Computed values

With revPBE, we obtain for GaAlNP (Pmm2, No. 25) (remark: doubtful: it includes the strain energy of another functional's geometry) a formation enthalpy of -0.4 eV/atom. With GGA-PBE, we obtain for ZnSnO3 (C2/m, No. 12) (external pressure of 3 GPa) (remark: doubtful: the differences between the cells may be largely numerical noise or rounding) an electron effective mass of 0.17 m0. With HSE06@PBE, we obtain for GaBN2 (P3m1, No. 156) a calculated energy gap of 2.2 eV. Calculations on HfTi2SnS8 (C2/m, No. 12) with SCAN yield a density of electronic states g(E) within roughly 0.4 eV on either side of the Fermi level of 0.132 states/eV per atom. With GGA-PBE, we obtain for FeCoNi2B2 (Fmm2) (+1.5% shear strain between [100] and [010]) a mean nearest-neighbour (NN) spacing of 2.124 angstrom, a minimum first-shell distance around B of 2.103 angstrom and a longest center-to-vertex distance in the B coordination polyhedron of 2.177 angstrom. With PBE+D3(BJ), we obtain for W2Mo2S3Se5 (P3m1) (at 2 GPa) a min. optical phonon freq. at Γ (imag. as negative) of 23.14 cm^-1. Calculations on rhombohedral GeTe with CHGNet 0.3.0 (machine-learned potential) yield a min. optical phonon freq. at Γ (imag. as negative) of 44.88 cm^-1. With GGA-PBEsol, we obtain for MgS2 (R-3m, No. 166) ([0001]–[1-100] shear strain: +1.5%) (remark: doubtful) an average ε_∞ of 6.276 and a directionally averaged long-wavelength refractive index of 2.505. With GFN1-xTB (tight binding), we obtain for Ga7P6As (Imm2) (+1% uniaxial strain along [100]) a cell volume per atom of 23 Å^3/atom. With r2SCAN+D3(BJ), we obtain for Mg3Bi2S2Cl8 (C2/m, No. 12) a formation enthalpy of -1.4 eV/atom. Calculations on PtRu2GaAl2 (Cmmm, No. 65) with GGA-PBE yield a unit-cell edge length a of 4.242 angstrom, a cell parameter along the b axis of 12.68 angstrom, a lattice constant c of 3.108 angstrom, a crystal density of 10.35 g/cm^3, a mean nearest-neighbour (NN) spacing of 2.590 angstrom and a minimum first-shell distance around Ga of 2.576 angstrom. Experiment gives unstrained CaTe (Fm-3m) an optical gap of 4.1 eV. With HSE, we obtain for CaTe (Fm-3m, No. 225) (keeping the SrTe lattice) a calculated energy gap of 2.6 eV.